DFT results

Q: What does optB88-vdW give for GaInO3 (R3c)?
A: The computed band gap is 1.44 eV.
Measurements on GaInO3 (β-Ga2O3 type, C2/m) find a band gap of 3.3 eV (approximate).

Task: estimate the PBEsol result for ordered Ga0.5Al1.5O3 (R32).
Answer: computed band gap 4.82 eV
Experiment gives Ga0.5Al1.5O3 (alloy, R-3c) a band gap of 7.88 eV (film, XPS energy-loss onset).

Q: What does PBE0@PBE give for AuBS2 (I-42d)?
A: The computed band gap is 3.03 eV.

Q: What does PBE+D3(BJ) give for TiPtS2Se2 (Pm) (remark: doubtful: the gap is so narrow that the bands may be crossed or inverted)?
A: The computed band gap is 0.05 eV.

Q: What does revPBE give for GaAlB2N4 (P3m1)?
A: The computed band gap is 3.62 eV.

Task: estimate the HSE06 result for LiIO3 (P6_3).
Answer: computed band gap 4.67 eV
When LiIO3 (P63) is measured, the band gap is 4.37 eV (room-temperature experimental gap).

Q: What does r2SCAN give for ordered ZnS0.625Se0.375 (P3m1)?
A: The computed band gap is 2.03 eV.

Q: What does PBEsol give for Al3P2As (P3m1) (under uniaxial strain of -1.5% in the [0001] direction)?
A: The computed band gap is 1.26 eV.

Task: estimate the PBE result for MnP-type CrAs ((100) in-plane biaxial strain of -2.4%, no out-of-plane cell relaxation).
Answer: computed band gap 0.00 eV
Experimentally, unstrained CrAs (MnP type, Pnma) has a band gap of 0 eV (a metal, no gap).

Task: estimate the PBE0@PBE result for chalcopyrite ZnSiAs2 ((001) in-plane biaxial strain of -3%, no out-of-plane cell relaxation).
Answer: computed band gap 2.36 eV
Experiment gives unstrained ZnSiAs2 (chalcopyrite, I-42d) a band gap of 1.7 eV (300 K, direct).

Task: estimate the HSE06@PBE result for CdCaF4 (P4/mmm).
Answer: computed band gap 6.08 eV

Task: estimate the PBEsol result for NbMo7N8 (P3m1).
Answer: computed band gap 0.00 eV

Task: estimate the PBEsol result for BiY2O2 (I4/mmm) ((001) in-plane biaxial strain of +1.5%, no out-of-plane cell relaxation).
Answer: computed band gap 0.00 eV
In the lab, unstrained BiY2O2 (I4/mmm) shows a band gap of 0 eV (a metal, no gap).

Q: What does HSE03 give for SnTiS4 (I-4) (under uniaxial strain of -1.5% in the [001] direction)?
A: The computed band gap is 1.66 eV.

Task: estimate the r2SCAN result for SnSi6Ge7 (C2).
Answer: computed band gap 0.77 eV

Q: What does WC give for Co2Ni2GeSi3 (Pm) (+2.4% biaxial strain in the (001) plane, other dimensions held)?
A: The computed band gap is 0.00 eV.

Q: What does LDA (VWN) give for PtSnSe4 (P2/m)?
A: The computed band gap is 0.00 eV.

Task: estimate the HSE06 result for rutile TiO2 (biaxially strained by +1.5% in the (110) plane).
Answer: computed band gap 3.39 eV
Experiment gives unstrained TiO2 (rutile, P42/mnm) a band gap of 3.0 eV (direct).

Task: estimate the HSE06@PBE result for monoclinic WZnO4 (sheared by +1.5% between the [100] and [010] axes).
Answer: computed band gap 4.65 eV

Task: estimate the r2SCAN+D3(BJ) result for antifluorite K2Te (4 GPa).
Answer: computed band gap 3.08 eV

Q: What does PBEsol give for rock-salt ScN (Fm-3m) (at 10 GPa)?
A: The computed band gap is 0.00 eV.
As measured, ScN (Fm-3m) at ambient pressure has a band gap of 0.9 eV.

Task: estimate the r2SCAN+D4 result for ordered In0.25Ga0.75Te (P3m1) (with the lattice vectors of InGa3Se4).
Answer: computed band gap 0.36 eV

Q: What does PBE0@PBE give for MgZnO2 (P4/mmm)?
A: The computed band gap is 3.99 eV.
Experimentally, MgZnO2 (alloy, P63mc) has a band gap of 4.5 eV (film).

Task: estimate the r2SCAN result for SnSi2O6 (C222).
Answer: computed band gap 3.98 eV